Simulation summary

Compound, Symmetry, Functional, Calculated band gap in the presence of spin-orbit coupling [eV], lab value
tetragonal Sr2Mg3InSn4, "P-4m2, tetragonal", r2SCAN, 0.00, -
triclinic Al11O15N, "P1, triclinic", HSE06, 5.96, -
tetragonal WRu5Si4, "P4/mmm, tetragonal", r2SCAN, 0.00, -
rhombohedral BaZrSb2, "R-3m, rhombohedral", HSE06, 0.00, -
Pt2CrAl, P4/mmm, r2SCAN, 0.00, -
LaNiPt3B, P6/mmm, r2SCAN, 0.00, -
Cu4In3AlSe8, P1, HSE06, 1.05, "CuIn0.75Al0.25Se2 (alloy, I-42d): band gap 1.2 eV (film, optical transmission)"
monoclinic InSb2Se, "Pm, monoclinic", HSE06, 0.00, -
trigonal CsCm2Br6, "P-31m, trigonal", r²SCAN+rVV10, 0.05, -
La6Sn2SbTe3, C2/m, r²SCAN+rVV10, 0.00, -
rhombohedral Rb2PaTe3O12, "R-3m, rhombohedral", r2SCAN, 0.00, -
PuBrF, P4/nmm, r²SCAN+U, 0.00, -
Sr3Pt4Zn4, Immm, r2SCAN, 0.00, -
tetragonal Y2Rh5SnSi2, "P4/mbm, tetragonal", r2SCAN, 0.00, -
orthorhombic Ca3LaTe4, "Cmmm, orthorhombic", r²SCAN+rVV10, 0.00, -
orthorhombic V12Pt3As, "Pmmm, orthorhombic", r2SCAN, 0.00, -